Calculated properties

C<sub>20</sub>H<sub>20</sub>F<sub>6</sub>O<sub>4</sub>PS<sub>12</sub> in P-1, +0.75% uniaxial strain along [010] by r2SCAN+D4 => volume 11.8 Å³/atom; vs expt.: unstrained C20H20F6O4PS12 (P-1): volume 12.20 Å³/atom (293 K, diffraction)
CsAlAsH in P3m1, +2.4% biaxial strain in the (0001) plane by DFT-LDA => volume 23.9 Å³/atom
Al<sub>5</sub>P<sub>4</sub>Sb in R3m, +1.5% uniaxial strain along [0001], other dimensions held by HSE06 hybrid DFT => computed band gap 0.54 eV
InGaAlSb3 in Cm, +1.5% uniaxial strain along [001] by SevenNet-0 (machine-learned potential) => energy relative to the unstrained cell 0.723 meV/atom, uniaxial stress, positive in tension 0.484 GPa
K3Rb3H4Cl2 in C2 by vdW-DF2 => volume 28.8 Å³/atom
In<sub>2</sub>Hf<sub>2</sub>O<sub>7</sub> in C2/m by r2SCAN meta-GGA => volume 15.0 Å³/atom
Zr<sub>3</sub>GeP in Cmcm by r2SCAN meta-GGA => volume 20.1 Å³/atom
Na<sub>2</sub>ScH<sub>5</sub> in P4/mmm by r2SCAN0 => computed band gap 3.77 eV